According to DFT-PBEsol, Pd$_{2}$LaSi$_{2}$ [No. 139] has an average volume per atom of 17.8 A^3/atom.

According to HSE06@PBE, LaCsNF [No. 160] (+3% strain along the [11$\bar{2}$0] axis, no transverse cell relaxation) has a theoretical bandgap energy of 2.43 eV.

According to DFT-PBEsol, an atomically thin sheet of W$_{2}$MoTe$_{6}$ has an E$_{vac}$ − E$_{CBM}$ of 3.63 eV.

At the PET-OMat-S (machine-learned potential) level, Pb$_{4}$ZrGe$_{5}$ [No. 82] shows an elastic stiffness c44 of 6.58 GPa, a ν$_{H}$ of 0.436, a longitudinal sound speed in the polycrystalline material of 2.669 km/s, a polycrystalline transverse sound velocity of 0.900 km/s and a Debye temperature derived from elastic moduli of 95.25 K.

At the TPSS level, an atomically thin sheet of ZrTe$_{5}$ shows a theoretical bandgap energy of 0.00 eV.

According to PBE+D3, GaIn$_{4}$P$_{3}$As$_{2}$ [No. 160] has a theoretical bandgap energy of 0.00 eV.

According to PET-OMAD-S (machine-learned potential), cubic perovskite SrNbO3 [Pm-3m] has an average volume per atom of 13.0 A^3/atom. Measurements on SrNbO3 (Pnma) find a volume of 13.07 Å³/atom (diffraction).

At the PET-OMat-S (machine-learned potential) level, CoRhLu [No. 74] shows a bulk modulus B$_{0}$ of 132 GPa.